First-principles data

SnSi3Ge4 (P-43m, #215) | HSE | computed band-gap energy 0.77 eV
LaSO (Cmce, #64), (1 1 0) surface, d_slab = 8.0 Å | HSE06@PBE | computed band-gap energy 2.98 eV; vs experiment: LaSO (Cmce): optical gap 2.56 eV (the onset of absorption within the sulphur pairs, at an unstated temperature, by diffuse reflectance, on a powder)
PbO (Pmn2_1, #31), two-dimensional structure, 1L | LDA (VWN) | computed band-gap energy 2.26 eV; vs experiment: bulk PbO (litharge (α, tetragonal), P4/nmm): band gap 1.9 eV
BaSi, (001) film, about 10 Å thick | GGA-PBEsol | computed band-gap energy 0.00 eV
LaYCl6 (P-6, #174) | WC | computed band-gap energy 3.85 eV
rocksalt YS (Fm-3m, #225), (0 0 1) surface, d_slab = 16.4 Å | DFT-LDA | computed band-gap energy 0.00 eV; vs experiment: bulk YS (Fm-3m): band gap 0 eV (a metal, no gap)
Sc2TiSiO7 (Cm, #8), (0 1 0) surface, d_slab = 8.7 Å | GGA-PBE | computed band-gap energy 3.89 eV
ScSb3Se2Te4 (Pm), sheet, 1 layer | rev-vdW-DF2 | computed band-gap energy 0.85 eV
LaIn3 (Pm-3m, #221), (1 1 1) surface, d_slab = 5.4 Å | PBEsol+D3(BJ) | computed band-gap energy 0.00 eV; vs experiment: bulk LaIn3 (AuCu3 type, Pm-3m): band gap 0 eV (a metal, no gap)
orthorhombic SrCuO2 | PBE+D3(BJ) | computed band-gap energy 0.00 eV; vs experiment: optical gap 1.42 eV (roughly, for light polarised along the Cu–O chains, at 300 K, by optical absorption and photoreflectance, on a single crystal)
CdHgTe2 (P3m1, #156), (11-20) surface, d_slab = 9.2 Å | r²SCAN | computed band-gap energy 1.46 eV
Ga2SeS (P3m1, #156), two-dimensional structure, number of layers: 2 | DFT-LDA | computed band-gap energy 1.66 eV
In2SeS (Pmn21), (100) surface, 4.1 Å film | HSE06@PBE | computed band-gap energy 1.70 eV
wolframite-type ScTaO4 | HSE | computed band-gap energy 5.76 eV
In4Te3S, two-dimensional structure | HSE06@PBE | computed band-gap energy 2.08 eV
K2Te (Fm-3m, #225), (1 1 1) surface, d_slab = 14.3 Å | HSE06@PBE | computed band-gap energy 2.75 eV
zinc-blende GaN (F-43m), (110) surface, 9.7 Å film | PBE0@PBE | computed band-gap energy 3.30 eV; vs experiment: bulk GaN (cubic, F-43m): band gap 3.3 eV
tetragonal PbWO4, (0 0 1) surface, d_slab = 8.7 Å | HSE06@PBE | computed band-gap energy 4.00 eV; vs experiment: bulk PbWO4 (scheelite, I41/a): band gap 3.9 eV
Mg3Zn4CdS8 (Pm) | DFT-LDA | computed band-gap energy 2.05 eV
Ga3Al2As5 (Cm, #8) | r²SCAN | computed band-gap energy 1.76 eV; vs experiment: Al0.40Ga0.60As (alloy, F-43m): band gap 1.92 eV (film, 296 K, band-edge photoluminescence peak energy, composition by AES)
rocksalt CdS, (0 0 1) surface, d_slab = 16.2 Å | DFT-LDA | computed band-gap energy 0.00 eV; vs experiment: bulk CdS (greenockite, P63mc): band gap 2.4 eV
Ga2In3As5 (R3m), (11-20) surface, 6.3 Å film | DFT-LDA | computed band-gap energy 0.46 eV
MgZn4O5 (Cm, #8) | optB88-vdW | computed band-gap energy 1.23 eV; vs experiment: Mg0.2Zn0.8O (wurtzite, P63mc): band gap 3.58 eV (film, 300 K, UV-Vis transmittance and reflectance)
In3Ga5As8 (Amm2) | HSE03 | computed band-gap energy 0.86 eV
TaVP2 (Imm2, #44), (1 0 0) surface, d_slab = 6.5 Å | GGA-PBE | computed band-gap energy 0.00 eV
CdGeSn4S3Se3 (P2/m, #10) | GGA-PBE | computed band-gap energy 0.00 eV
fluorite CaF2 | GW (G0W0@PBE) | computed band-gap energy 10.39 eV; vs experiment: band gap 12.1 eV (bulk)
Bi2S2BrCl (Pmn2_1, #31) | PBE+D3 | computed band-gap energy 1.86 eV
K8TiPbO8 (P1) | HSE | computed band-gap energy 3.42 eV
GaB2As3 (Cmc2_1, #36), (1 1 0) surface, d_slab = 16.1 Å | HSEsol | computed band-gap energy 1.37 eV
WSSe (R3m), sheet, 5 layers | DFT-LDA | computed band-gap energy 0.00 eV; vs experiment: WSSe (R3m): optical gap 1.84 eV (film, 1 layer, photoluminescence band centre)
Na2Bi2S3Te (Cm), (010) surface, 4.2 Å film | PBE0@PBE | computed band-gap energy 3.50 eV